AgCu2I4 in C2; OFR2; calculated band gap: 0.0 eV
ZrMo2SiC4 in P3m1; r2SCAN+rVV10; formation energy: 0.0 eV per atom
PtAu in P4/nmm, (001) surface, 8.1 Å film; HSE (remark: doubtful); work function: 5.3 eV
Zr3RuFe2 in P4/mmm; HISS (remark: doubtful: the cells may be in different spin or electronic states, so their differences needn't come from the stated change); net magnetic moment: 0.1 μB per atom
TaCo2Cu in Fm-3m, scandium at the tantalum position, 1 of 8 replaced; GGA-PBEsol; lattice constant a: 5.779 Å; mean distance from the doped site to its 8 nearest neighbours: 2.538 Å; change in volume per atom: 0.361 %
SrCaAg(0 0 1) surface in C2/m, t_film = 7.2 Å; r²SCAN; mean distance to the nearest neighbour: 3.049 Å; distance between the film's outermost nuclei: 5.971 Å; shortest distance between two atoms: 2.872 Å
Cs2UO4(1 0 0) surface in I4/mmm, t_film = 8.7 Å; GGA-PBEsol; ionization potential: 3.6 eV
SrNi2ZnF8(0 1 0) surface in Cmmm, t_film = 10.5 Å; r2SCAN+rVV10; ionization potential: 6.2 eV
HfPd3Te7Se in P3m1, sulfur at the tellurium position (site 2 of 7), 1 of 21 replaced; rVV10; substitution energy: 0.1 eV
Ra2TeH2, (101) film, about 8 Å thick (on the ordered crystal's own axes); HSE; calculated band gap: 2.3 eV
K2MnH6(1 1 0) surface in Fm-3m, t_film = 5.7 Å; MS0 (remark: doubtful: it includes the strain energy of another functional's geometry); surface energy: 0.2 J/m²
Ca5Au4In in P4/mmm; r²SCAN; volume: 24 Å³ per atom
SrAsP2 in P-1; OFR2; volume: 23 Å³ per atom
Mg5Rh4In in P4/mmm, neutral magnesium self-interstitial, 40-atom supercell, referenced to the pure elements; GGA-PBEsol; formation energy: 2.8 eV
Al2Cu(0 1 0) surface in P21/m, t_film = 9.7 Å; r2SCAN+D4 (remark: doubtful); density of states within about 0.2 eV of the Fermi level: 0.275 states/eV per atom
KRbMnF5 in Pmmm; LDA+U (remark: doubtful); hole mass (harmonic mean over directions): 1.482 m_e
TiRu4Si3 in Pmmm; MACE-MPA-0 (machine-learned potential); shear modulus (Hill average): 130.7 GPa; Young's modulus (Hill average): 340.6 GPa; Poisson's ratio (Hill average): 0.303; longitudinal speed of sound in a polycrystal: 7.332 km/s; transverse speed of sound in a polycrystal: 3.898 km/s; elastic Debye temperature: 552.3 K
CaAg2GeF8 in Cmmm, neutral vacant fluorine site (3-fold site), 24-atom host supercell; MS2; net spin moment of the cell: 0.926 μB; largest spin moment on one atom: 0.180 μB
Hf5MnFe4(1 1 0) surface in P4/mmm, t_film = 8.8 Å; MACE-MPA-0 (machine-learned potential); surface energy: 2.0 J/m²
VCr4Al in F-43m, neutral vacant vanadium site, 24-atom supercell, referenced to the pure elements; r2SCAN+rVV10; formation energy: 5.1 eV
Sc2In3AlN6 in P31m, silicon at the nitrogen position (next to 3 In and 1 Sc), 1 of 18 replaced; PET-OMat-S+D3(BJ) (machine-learned potential); substitution energy: 4.3 eV
Ba8Ca(1 1 0) surface in I4/mmm, t_film = 9.0 Å; r²SCAN; density of states within about 0.2 eV of the Fermi level: 1.500 states/eV per atom
anatase TiO2 in I41/amd, Gd substituting for Ti, 1 in 10; GGA-PBEsol; lattice constant a: 3.812 Å; lattice constant c: 9.809 Å; mean distance from the doped site to its 6 nearest neighbours: 2.197 Å; change in volume per atom: 4.983 %
ScZr4Ni5Sn5 in R3m; r2SCAN+rVV10; density of states within about 0.4 eV of the Fermi level: 0.484 states/eV per atom
Ca2Pt2Sn in Immm; GGA-PBEsol; bulk modulus: 88 GPa
MnV3Cr3Ru in Pmmm; SevenNet-l3i5 (machine-learned potential); formation energy: -0.1 eV per atom
YMn2B2 in I4/mmm; optB86b-vdW; density of states within about 0.4 eV of the Fermi level: 0.754 states/eV per atom; spin polarisation near the Fermi level: 11.92 %; largest spin moment on one atom: 1.560 μB
Sr2MnReSi2 in P-4m2; GGA-PBEsol; bulk modulus: 25 GPa
GdNiAl in P-62m; HSE; density of states within about 0.2 eV of the Fermi level: 0.552 states/eV per atom; spin polarisation near the Fermi level: 2.02 %; largest spin moment on one atom: 7.157 μB
Ag3Cu(1 0 0) surface in P4/nmm, t_film = 7.1 Å; GGA-PBEsol; surface energy: 1.3 J/m²
Sn2TiO4 in P42/mbc, iron at the tin position, 1 of 8 replaced; HSE; calculated widest gap near the Fermi level: 1.946 eV; calculated gap between filled and empty levels: 1.946 eV; net spin moment of the cell: 4 μB; largest spin moment on one atom: 3.399 μB [experiment: undoped Sn2TiO4 (P42/mbc): band gap 1.5 eV (powder, surface photovoltage spectroscopy)]
CuAl2O4 in I41/amd; GGA-PBEsol; density of states within about 0.4 eV of the Fermi level: 0.487 states/eV per atom; spin polarisation near the Fermi level: -69.00 %; largest spin moment on one atom: 0.635 μB